Simulation summary

At the PBEsol level, Cd substituting for Ag (6-fold site) in AgTeO3 (space group P21/m) (1 in 8) shows a calculated largest gap near EF of 0.868 eV and a calculated energy of the lowest unoccupied state relative to the highest occupied state of 0.000 eV.
At the HSEsol level, Co incorporated on the Li sublattice in lithium niobite (LiNbO2) (1 in 8) shows a calculated largest gap near EF of 1.889 eV, a calculated energy of the lowest unoccupied state relative to the highest occupied state of 1.889 eV, a total magnetization of the cell of 2 μ_B and a largest single-site spin moment (m_max) of 1.926 μ_B.
According to PBEsol, trigonal In2Ga5AlP8 (space group P3m1, #156) has a calculated largest gap near EF of 0.677 eV and a calculated energy of the lowest unoccupied state relative to the highest occupied state of 0.677 eV.
According to evGW0@r²SCAN, monoclinic ZrPtSSe3 (space group Pm, #6) has a calculated largest gap near EF of 0.972 eV and a calculated energy of the lowest unoccupied state relative to the highest occupied state of 0.972 eV.
At the r2SCAN level, F incorporated on the O sublattice (site 2 of 3) in monoclinic BiAlB2O6 (space group C2, #5) (1 in 24) (remark: doubtful: it relaxed to a cell whose proportions differ from the given one's by over 8%) shows a calculated largest gap near EF of 3.183 eV and a calculated energy of the lowest unoccupied state relative to the highest occupied state of 1.015 eV.
According to HSE06, Rb incorporated on the Ba sublattice in cubic barium holmium niobate (space group Fm-3m, #225) (1 in 8) has a calculated largest gap near EF of 4.407 eV, a calculated energy of the lowest unoccupied state relative to the highest occupied state of 0.000 eV, a total magnetization of the cell of 17 μ_B and a largest single-site spin moment (m_max) of 3.917 μ_B.
As measured, ZnSe (F-43m) has a band gap of 2.7 eV (p-type). At the DD-r²SCANH level, zinc-blende ZnSe (space group F-43m) shows a calculated largest gap near EF of 2.901 eV and a calculated energy of the lowest unoccupied state relative to the highest occupied state of 2.901 eV.
According to PBEsol, B incorporated on the C sublattice in triclinic KCN6O2 (space group P-1, #2) (1 in 4) has a calculated largest gap near EF of 2.268 eV and a calculated energy of the lowest unoccupied state relative to the highest occupied state of 0.378 eV.
At the LDA level, a neutral missing Hg atom (site 2 of 2) in rhombohedral HgZn2S3 (space group R3, #146) (24-atom cell) shows a calculated largest gap near EF of 1.055 eV and a calculated energy of the lowest unoccupied state relative to the highest occupied state of 0.000 eV.
When undoped MnF2 (phase not stated) is measured, the band gap is 9.9 eV (polymorph uncertain). At the HSE06 level, a neutral interstitial H atom in α-PbO2-type manganous fluoride (24-atom cell) shows a calculated largest gap near EF of 3.518 eV, a calculated energy of the lowest unoccupied state relative to the highest occupied state of 3.518 eV, a total magnetization of the cell of 1 μ_B and a largest single-site spin moment (m_max) of 4.454 μ_B.
At the N12-SX level, a neutral missing As atom (site 2 of 6) in monoclinic In4Al3As6Sb (space group Cm, #8) (42-atom cell) shows a calculated largest gap near EF of 0.295 eV and a calculated energy of the lowest unoccupied state relative to the highest occupied state of 0.000 eV.
According to DD-r²SCANH, N incorporated on the S sublattice (site 4 of 5) in monoclinic Sn3PtS7Se (space group Cm, #8) (1 in 14) has a calculated largest gap near EF of 1.849 eV, a calculated energy of the lowest unoccupied state relative to the highest occupied state of 1.849 eV, a total magnetization of the cell of 1 μ_B and a largest single-site spin moment (m_max) of 0.751 μ_B.
According to HSE06, Ba incorporated on the Rb sublattice in tetragonal RbLiTe (space group P4/nmm, #129) (1 in 16) has a calculated largest gap near EF of 2.827 eV and a largest single-site spin moment (m_max) of 0.008 μ_B.
As measured, Sn3O4 (P21/c) has a band gap of 2.46 eV (powder, nanostructure, UV-vis diffuse reflectance). At the HSE06+D3(BJ) level, monoclinic tritin tetraoxide (space group P21/c, #14) shows a calculated largest gap near EF of 2.524 eV and a calculated energy of the lowest unoccupied state relative to the highest occupied state of 2.524 eV.
According to PBEsol, monoclinic ordered Cd0.875Zn0.125Se (space group Cm, #8) has a calculated largest gap near EF of 0.559 eV and a calculated energy of the lowest unoccupied state relative to the highest occupied state of 0.559 eV.
At the GW (G₀W₀@HSE06) level, a neutral missing Se atom (site 3 of 3) in trigonal Na2Nb2Se3S (space group P3m1, #156) (32-atom cell) shows a calculated largest gap near EF of 0.878 eV and a calculated energy of the lowest unoccupied state relative to the highest occupied state of 0.878 eV.
At the HSE06 level, hexagonal Ba4Ta2O9 (space group P63/m, #176) shows a calculated largest gap near EF of 5.589 eV and a calculated energy of the lowest unoccupied state relative to the highest occupied state of 5.589 eV.
At the HSE06 level, P incorporated on the Se sublattice in monoclinic Ag2CdSnS2Se2 (space group C2, #5) (1 in 8) shows a calculated largest gap near EF of 0.687 eV and a calculated energy of the lowest unoccupied state relative to the highest occupied state of 0.000 eV.
In the lab, undoped Si3N4 (P31c) shows an optical gap of 5.6 eV (powder, diffuse reflectance edge). According to HSE06, Zn incorporated on the Si sublattice (site 1 of 2) in alpha-trisilicon tetranitride (space group P31c, #159) (1 in 12) has a calculated largest gap near EF of 4.632 eV, a calculated energy of the lowest unoccupied state relative to the highest occupied state of 0.531 eV, a total magnetization of the cell of 2 μ_B and a largest single-site spin moment (m_max) of 0.463 μ_B.
At the HSE06 level, Sb substituting for Zr in La2Zr2O7 (space group Fd-3m) (1 in 8) shows a calculated largest gap near EF of 3.451 eV, a calculated energy of the lowest unoccupied state relative to the highest occupied state of 1.004 eV, a total magnetization of the cell of 1 μ_B and a largest single-site spin moment (m_max) of 0.219 μ_B.
According to CAM-B3LYP, BaSr5TiO8 (space group Immm) (far pair) has a calculated largest gap near EF of 7.212 eV and a calculated energy of the lowest unoccupied state relative to the highest occupied state of 7.212 eV.
According to HSE06, a neutral missing Al atom (site 1 of 2) in monoclinic In2GaAlSb4 (space group Pm, #6) (32-atom cell) has a calculated largest gap near EF of 0.413 eV and a calculated energy of the lowest unoccupied state relative to the highest occupied state of 0.000 eV.
According to HSE06+D3(BJ), a neutral Zr vacancy in ZrBr2I2 (space group P-1) (30-atom cell) has a calculated largest gap near EF of 1.677 eV and a calculated energy of the lowest unoccupied state relative to the highest occupied state of 1.677 eV.
According to HSE06, cubic HfFeZn4 (space group F-43m, #216) (remark: doubtful: a missing or small moment may come from starting with too little spin, or none) has a calculated largest gap near EF of 0.320 eV and a calculated energy of the lowest unoccupied state relative to the highest occupied state of 0.320 eV.
At the HSE06 level, Cd7HgSe7Te (space group P3m1) shows a calculated largest gap near EF of 0.592 eV and a calculated energy of the lowest unoccupied state relative to the highest occupied state of 0.592 eV.
Experimentally, SrHfO3 (cubic perovskite, Pm-3m) has a band gap of 6.1 eV. At the M08-HX level, tetragonal perovskite strontium hafnium oxide shows a calculated largest gap near EF of 8.681 eV and a calculated energy of the lowest unoccupied state relative to the highest occupied state of 8.681 eV.
According to N12, Ga incorporated on the Nb sublattice in rhombohedral perovskite potassium metaniobate (1 in 9) has a calculated largest gap near EF of 2.127 eV and a calculated energy of the lowest unoccupied state relative to the highest occupied state of 0.000 eV.
According to HSE06, a freestanding sheet of CuC4N2H4Cl2 has a calculated largest gap near EF of 3.094 eV, a calculated energy of the lowest unoccupied state relative to the highest occupied state of 3.094 eV and a largest single-site spin moment (m_max) of 0.687 μ_B.
According to HSE06, Cd incorporated on the Zn sublattice in tetragonal MgHg2Zn2Se5 (space group I-4m2, #119) (1 in 10) has a calculated largest gap near EF of 1.319 eV and a calculated energy of the lowest unoccupied state relative to the highest occupied state of 1.319 eV.
At the r²SCAN+D4 level, orthorhombic Cd3S2Se (space group Fdd2, #43) shows a calculated largest gap near EF of 1.369 eV and a calculated energy of the lowest unoccupied state relative to the highest occupied state of 1.369 eV.
According to DD-r²SCANH, a neutral Na vacancy (site 1 of 2) in Na2MnSnSe4 (space group I-4) (32-atom cell) has a calculated largest gap near EF of 1.849 eV, a calculated energy of the lowest unoccupied state relative to the highest occupied state of 0.472 eV, a total magnetization of the cell of 1 μ_B and a largest single-site spin moment (m_max) of 4.547 μ_B.
According to SG4, monoclinic HfTiSi2O8 (space group Pm, #6) has a calculated largest gap near EF of 1.817 eV and a calculated energy of the lowest unoccupied state relative to the highest occupied state of 1.817 eV.